First-principles data

Q: What does PET-MAD-S 1.6 (machine-learned potential) give for Li4PbSb2 [R-3m]?
A: The cell volume per atom is 22.4 A^3/atom.

Task: estimate the DFT (r2SCAN) result for MnP-type NiGe.
Answer: cell volume per atom 13.3 A^3/atom
In experiments on it, the volume is 13.40 Å³/atom (diffraction).